Calculated properties

When MgSn7O8 (R3m) is calculated with PBE (remark: doubtful), the lattice parameter c is 100.7 Å.

When ordered In0.4Al0.6P0.4As0.6 (R3m, rhombohedral) (-1.5% equibiaxial strain in (11-20)) is calculated with PBEsol, the lattice parameter c is 49.12 Å, the mass per unit volume is 4.238 g/cc, the nearest-neighbor distance averaged over all atoms is 2.418 Å, the shortest bond length from Al to its first coordination sphere is 2.337 Å, the longest Al bond length in the first coordination shell is 2.472 Å and the ε_zz (z normal to the (11-20) plane) is 1.090 %.

We ran r²SCAN on delafossite AgTaN2 (R-3m) (-0.5% biaxial strain in the (11-20) plane) and found that its lattice parameter c is 18.81 Å, its mass per unit volume is 9.837 g/cc, its nearest-neighbor distance averaged over all atoms is 2.087 Å, its shortest bond length from Ag to its first coordination sphere is 2.086 Å, its longest Ag bond length in the first coordination shell is 2.086 Å and its ε_zz (z normal to the (11-20) plane) is 0.261 %. Experiment gives unstrained AgTaN2 (R-3m) a = 3.141, c = 18.81 Å (powder).

When Sb2SiO5 (Cmc21, orthorhombic) is calculated with PBE, the lattice parameter c is 5.403 Å, the mass per unit volume is 5.171 g/cc and the nearest-neighbor distance averaged over all atoms is 1.831 Å.

When FeMnO3 (R3c, rhombohedral) (under an applied pressure of 12 GPa) is calculated with PBEsol (remark: doubtful), the lattice parameter c is 13.37 Å.

When Rb2CaH2Cl2 (P4/mmm) is calculated with r2SCAN+D3(BJ) (remark: doubtful), the lattice parameter c is 9.513 Å.

We ran r²SCAN on Ga2Y (P6/mmm, hexagonal) (under uniaxial strain of -3% in the [0001] direction) and found that its lattice parameter c is 4.017 Å, its mass per unit volume is 6.214 g/cc and its nearest-neighbor distance averaged over all atoms is 2.660 Å. In the lab, unstrained Ga2Y (P6/mmm) shows a = 4.2, c = 4.1 Å.

When Mn2SeSO8 (Amm2, orthorhombic) (nonmagnetic calculation) is calculated with r²SCAN (remark: doubtful), the lattice parameter c is 8.082 Å.

We ran PBEsol on Hg-1223 (Cu3Ca2Ba2HgO8) (+0.75% equibiaxial strain in (100)) and found that its lattice parameter c is 16.08 Å, its mass per unit volume is 6.101 g/cc, its nearest-neighbor distance averaged over all atoms is 2.101 Å, its shortest bond length from Ba to its first coordination sphere is 2.721 Å, its longest Ba bond length in the first coordination shell is 2.889 Å and its ε_zz (z normal to the (100) plane) is -0.467 %. Experimentally, unstrained Cu3Ca2Ba2HgO8 (HBCCO-1223, P4/mmm) has a = 3.85, c = 15.816 Å (298 K, partly Tl-substituted, excess oxygen, neutron diffraction).

We ran PBEsol on Ge3Si7 (R3m) (-1.6% biaxial strain in the (010) plane) and found that its lattice parameter c is 46.93 Å, its mass per unit volume is 3.370 g/cc, its nearest-neighbor distance averaged over all atoms is 2.347 Å, its shortest bond length from Si to its first coordination sphere is 2.325 Å, its longest Si bond length in the first coordination shell is 2.384 Å and its ε_zz (z normal to the (010) plane) is 0.895 %.

When Hf3ZrO8 (I-42m) (-1.2% biaxial strain in the (100) plane) is calculated with PBE, the lattice parameter c is 10.36 Å, the mass per unit volume is 9.419 g/cc, the nearest-neighbor distance averaged over all atoms is 2.065 Å, the shortest bond length from O to its first coordination sphere is 2.062 Å, the longest O bond length in the first coordination shell is 2.079 Å and the ε_zz (z normal to the (100) plane) is 0.477 %.

We ran PBEsol on CdZrO3 (R3c) (-0.5% biaxial strain in the (10-10) plane) and found that its lattice parameter c is 14.43 Å, its mass per unit volume is 6.510 g/cc, its nearest-neighbor distance averaged over all atoms is 2.087 Å, its shortest bond length from Zr to its first coordination sphere is 2.052 Å, its longest Zr bond length in the first coordination shell is 2.161 Å and its ε_zz (z normal to the (10-10) plane) is 0.482 %.

We ran PBE on NiCo2Mn (P4mm, tetragonal) (remark: doubtful) and found that its lattice parameter c is 7.072 Å.

When AlH3 (R-3c) (-2.25% biaxial strain in the (10-10) plane) is calculated with PBEsol, the lattice parameter c is 11.50 Å, the mass per unit volume is 1.625 g/cc, the nearest-neighbor distance averaged over all atoms is 1.712 Å, the shortest bond length from Al to its first coordination sphere is 1.709 Å, the longest Al bond length in the first coordination shell is 1.721 Å and the ε_zz (z normal to the (10-10) plane) is 0.595 %. In experiments on unstrained AlH3 (R-3c), the density is 1.48 g/cm³. In experiments on unstrained AlH3 (hexagonal, R-3c), c = 11.81 Å.

When ordered Ge0.5Si2.5N4 (I-4, tetragonal) (under uniaxial strain of -3% in the [110] direction) is calculated with PBEsol, the lattice parameter c is 6.674 Å, the mass per unit volume is 3.957 g/cc, the nearest-neighbor distance averaged over all atoms is 1.740 Å, the shortest bond length from Ge to its first coordination sphere is 1.824 Å, the longest Ge bond length in the first coordination shell is 1.832 Å and the mean lateral strain ε_lat is 0.817 %.

We ran PBEsol on PdBaO2 (P4/mmm, tetragonal) (remark: doubtful) and found that its lattice parameter c is 3.746 Å.